First-principles data

We ran r2SCAN meta-GGA on a substitutional bismuth impurity at the zirconium site in Ba2TiZrO6 [Fm-3m] (1 out of 4) (remark: doubtful) and found that its calculated maximum gap around the Fermi energy is 0.573 eV. As measured, undoped Ba2TiZrO6 (alloy, Pm-3m) has a band gap of 3.3 eV (diffuse reflectance).
We ran DFT-LDA on the neutral selenium vacancy in WMoS2Se2 [P-6m2] (cell size N_atoms = 24) and found that its calculated maximum gap around the Fermi energy is 0.324 eV and its calculated HOMO-LUMO gap is 0.324 eV. When WMoS2Se2 (alloy, P63/mmc) is measured, the optical gap is 1.74 eV (nanostructure, UV-Vis absorbance).
We ran vdW-DF-C09 on N substituting for O (next to 1 Hf and 1 Ti) in HfGeTi2O8 [P3] (4.17% N) and found that its calculated maximum gap around the Fermi energy is 2.569 eV.
We ran DFT (PBEsol) on Ba2SrTi3O9 [Pm] (remark: doubtful: it relaxed to a cell whose proportions differ from the given one's by over 8%) and found that its calculated maximum gap around the Fermi energy is 2.003 eV and its calculated HOMO-LUMO gap is 2.003 eV.